First-principles data

Crystal  Space group  Case  Functional  Remark  Highest optical phonon frequency at Γ [cm-1]  measured
YScGe2O7  C2  -1.6% biaxial strain in the (001) plane  DFT-PBEsol  without LO-TO splitting  897  -
calcium indium gallium nitride (Ca$_{2}$InGaN$_{2}$)  No. 99  -  PET-OMat-S (machine-learned potential)  without LO-TO splitting  669  -
Ni2SiO4  Fd-3m  -0.8% biaxial strain in the (110) plane  DFT-HSE06  without LO-TO splitting  855  unstrained Ni2SiO4 (Fd-3m): highest zone-centre phonon 848 cm⁻¹ (Raman)
cobalt silicide (Co$_{3}$Si)  No. 194  +3% biaxial strain in the (10-10) plane  DFT-HSE06  without LO-TO splitting  358  -
MgB$_{2}$GeO$_{6}$  No. 148  +4.5% biaxial strain in the (11-20) plane, other dimensions held  DFT-PBEsol  without LO-TO splitting  1194  -
LaAu2Al  R-3m  -  DFT-r2SCAN  without LO-TO splitting  265  -
KGeSb  No. 156  -  DFT-PBEsol  without LO-TO splitting  216  -
potassium sodium calcium fluoride (K$_{2}$NaCaF$_{6}$)  No. 225  at 6 GPa  DFT-HSE06  without LO-TO splitting  504  -
Cd5SSeTe3  R3m  [0001] axis strained uniaxially by -0.8%  DFT-r2SCAN  without LO-TO splitting  272  -
intermetallic AuAg$_{2}$  No. 71  -  PET-OMAD-S (machine-learned potential)  without LO-TO splitting  147  -
TaNiTi2  P4/mmm  -  DFT-PBEsol  without LO-TO splitting  261  -
yttrium palladium phosphide (YPdP)  No. 194  +2% biaxial strain in the (0001) plane  HISS  without LO-TO splitting  280  -
Be$_{5}$STe$_{4}$  No. 160  +2% biaxial strain in the (10-10) plane, other dimensions held  SevenNet-l3i5 (machine-learned potential)  without LO-TO splitting  501  -
Li$_{3}$PTe$_{4}$  No. 217  -  DFT-PBEsol  without LO-TO splitting  326  -
Cs$_{2}$TiF$_{4}$Cl$_{2}$  No. 12  -  PET-OMat-S (machine-learned potential)  doubtful: it relaxed to a cell whose proportions differ from the given one's by over 8%; without LO-TO splitting  566  -
RbKSe$_{6}$At$_{2}$  No. 146  -  DFT-PBEsol  without LO-TO splitting  254  -
potassium gadolinium telluride (KGdTe$_{2}$)  No. 166  -0.8% uniaxial strain along [0001]  DFT-HSE06  without LO-TO splitting  149  -
strontium lead selenide (SrPbSe$_{2}$)  No. 166  -  DFT-PBEsol  without LO-TO splitting  146  -
cobalt platinum palladium silicide (Co$_{2}$PtPdSi$_{2}$)  No. 99  +2.25% uniaxial strain along [110], other dimensions held  DFT-r2SCAN  without LO-TO splitting  423  -
intermetallic Nb$_{2}$ZnGa$_{5}$  No. 65  -  DFT-HSE06  without LO-TO splitting  268  -
Rb$_{3}$BAs$_{2}$  No. 15  at 4.5 GPa  DFT-r2SCAN  without LO-TO splitting  1053  -
intermetallic Sc$_{3}$ZnAl$_{2}$  No. 123  +3% biaxial strain in the (110) plane, other dimensions held  DFT-HSE06  without LO-TO splitting  265  -
zinc gallium bismuth oxide (Zn$_{2}$GaBiO$_{6}$)  No. 146  -  DFT-r2SCAN  without LO-TO splitting  636  -
scandium indium oxide (Sc$_{6}$In$_{2}$O)  No. 225  -  MACE-MPA-0 (machine-learned potential)  without LO-TO splitting  346  -